PBE+D3(BJ) run on monoclinic AlB₃N₃P (No. 8), uniaxial [001] strain of -1.5%, laterally clamped finished: DOS within ~0.4 eV of E_F = 0.098 states/eV per atom
PBEsol run on orthorhombic PbSiGe₂ (No. 25), uniaxial [100] strain of +1.6%, laterally clamped finished: computed band-gap energy = 0.00 eV
PBE run on monoclinic NaOH (P21/m) finished: shortest O–neighbor distance in the first coordination shell = 0.973 Å, longest center-to-vertex distance in the O coordination polyhedron = 0.973 Å
optB86b-vdW run on monoclinic ScAlB₂N₄ (No. 6) finished: computed band-gap energy = 2.02 eV
PBEsol run on orthorhombic scandium lead tantalum oxide (ScPb₂TaO₆) (No. 25), +2% biaxial strain parallel to (001) finished: cell parameter a = 4.112 Å, lattice constant b = 5.884 Å, c-axis lattice parameter = 5.750 Å, calculated density = 8.788 g cm⁻³, average nearest-neighbor distance = 2.086 Å, shortest Pb–neighbor distance in the first coordination shell = 2.279 Å
r2SCAN run on cubic hafnium cobalt iridium antimonide (Hf₄CoIr₃Sb₄) (No. 215), ε_[111] = -1.5%, uniaxial finished: cell parameter a = 6.220 Å, calculated density = 12.68 g cm⁻³, average nearest-neighbor distance = 2.647 Å, shortest Ir–neighbor distance in the first coordination shell = 2.680 Å, longest center-to-vertex distance in the Ir coordination polyhedron = 2.724 Å, average lateral strain = 0.438 %
r2SCAN run on tetragonal scandium ruthenium nickel carbide (Sc₂Ru₃Ni₃C₂) (No. 115), +1% biaxial strain parallel to (001) finished: volume = 12.5 Å³ per atom
PBE run on trigonal PbSbAsO₆ (No. 149) finished: orientationally averaged effective hole mass (harmonic average) = 0.675 mₑ
PBE+U run on triclinic BaVI₆O₁₈ (No. 1) finished: cell parameter a = 7.556 Å, lattice constant b = 7.660 Å, c-axis lattice parameter = 7.672 Å
LDA run on pyrite-type RhTe₂ finished: DOS within ~0.4 eV of E_F = 0.652 states/eV per atom
AM05 run on L12 FeNi₃ (No. 221) finished: volume = 10.5 Å³ per atom [experiment: volume 11.14 Å³/atom (diffraction)]
MS2 run on tetragonal ordered Hf₀.₇₅Zr₀.₂₅O₂ (No. 115), -2.4% biaxial strain parallel to (001) (remark: doubtful) finished: orientationally averaged effective hole mass (harmonic average) = 1.176 mₑ
PET-OMat-S (machine-learned potential) run on alpha-CsPbCl₃, -1.6% biaxial strain parallel to (111) finished: volume = 37.3 Å³ per atom [experiment: unstrained CsPbCl3 (Pm-3m): volume 35.22 Å³/atom (diffraction)]
PET-OMAD-S (machine-learned potential) run on Pt2Pb7Sn (Cm), +1% biaxial strain in the (001) plane, other dimensions held finished: strain energy E_s = 1.843 meV/atom, ⟨σ_∥⟩ (tension positive) = 1.084 GPa
PBE run on orthorhombic CaCO₃ (No. 40), under 10 GPa pressure finished: cell parameter a = 8.581 Å, lattice constant b = 5.849 Å, c-axis lattice parameter = 4.370 Å, calculated density = 3.031 g cm⁻³, average nearest-neighbor distance = 1.493 Å, shortest O–neighbor distance in the first coordination shell = 1.287 Å [experiment: CaCO3 (Ama2): a = 8.472, b = 7.157, c = 4.127 Å (293 K, diffraction, on the paper's own axes); CaCO3 (calcite (Iceland spar), R-3c) at ambient pressure: density 2.7 g/cm³ (290 K)]
HSE06@PBE run on rhombohedral gallium aluminum oxide (GaAlO₃) (No. 155), (0001) biaxial strain, ε_∥ = +2%, ε_⊥ = 0 finished: computed band-gap energy = 5.29 eV [experiment: GaAlO3 (alloy, R-3c): band gap 6.45 eV (film, XPS energy-loss onset)]
RPBE run on orthorhombic hafnium tungsten oxide (HfWO₅) (No. 31) (remark: doubtful) finished: orientationally averaged effective hole mass (harmonic average) = 1.590 mₑ
HSE06@PBE run on tetragonal GeZr₃O₈ (No. 115) finished: computed direct gap E_g,dir = 2.235 eV
r2SCAN run on tetragonal intermetallic CoAl₂ (No. 139) finished: DOS within ~0.2 eV of E_F = 0.474 states/eV per atom, average v_F = 3.262 10⁵ m/s, shear modulus (VRH average) = 67.24 GPa, Young's modulus (Voigt–Reuss–Hill average) = 176.9 GPa, Poisson's ratio from the Hill-averaged bulk and shear moduli = 0.315
PBEsol run on FeSb2 (Pnnm), -2.25% biaxial strain in the (010) plane, other dimensions held finished: average nearest-neighbor distance = 2.500 Å, shortest Sb–neighbor distance in the first coordination shell = 2.500 Å, longest center-to-vertex distance in the Sb coordination polyhedron = 2.513 Å
PBEsol run on monoclinic In₅PAs₂Sb₂ (No. 8) finished: cell parameter a = 14.58 Å, lattice constant b = 4.401 Å, c-axis lattice parameter = 10.76 Å, calculated density = 5.522 g cm⁻³, average nearest-neighbor distance = 2.639 Å, conventional unit cell angle β = 119.6 deg
SCAN run on B2 RuSi (remark: without LO-TO splitting) finished: top zone-centre optical mode = 238 cm^-1
LDA run on tetragonal calcium chromium oxide (CaCrO₄) (No. 141) finished: computed direct gap E_g,dir = 2.180 eV
CHGNet 0.3.0 (machine-learned potential) run on monoclinic hafnium titanium niobium oxide (Hf₂TiNbO₈) (No. 8) finished: bulk modulus B = 133 GPa
LDA run on rhombohedral CuPbSTe (No. 160) finished: computed band-gap energy = 0.00 eV
MACE-MPA-0 (machine-learned potential) run on tetragonal sodium iron arsenide (NaFeAs) (No. 129), -2.4% biaxial strain parallel to (001) finished: strain energy E_s = 6.992 meV/atom, ⟨σ_∥⟩ (tension positive) = -2.874 GPa
MACE-MPA-0 (machine-learned potential) run on monoclinic TaSi₅C₅Sn (No. 8) (remark: without LO-TO splitting) finished: top zone-centre optical mode = 744 cm^-1
PBE run on Sb2S3, sheet finished: EA = 4.29 eV
PBEsol run on orthorhombic intermetallic Ru₃Mo (No. 47) finished: calculated density = 11.97 g cm⁻³, average nearest-neighbor distance = 2.660 Å, cell parameter a = 2.693 Å, lattice constant b = 3.796 Å, c-axis lattice parameter = 5.417 Å, average nearest-neighbor distance at the 8-coordinate Ru site = 2.678 Å
TPSS run on SbAl2PAs2 (I-4m2), at 2 GPa finished: volume = 24.6 Å³ per atom
LDA run on cubic titanium nickel germanide (Ti₆Ni₁₆Ge₇) (No. 225), +3.6% biaxial strain parallel to (110) finished: computed band-gap energy = 0.00 eV
PBE+D3(BJ) run on trigonal Hf₃Ti₂Se₆Te₄ (No. 156) finished: computed band-gap energy = 0.00 eV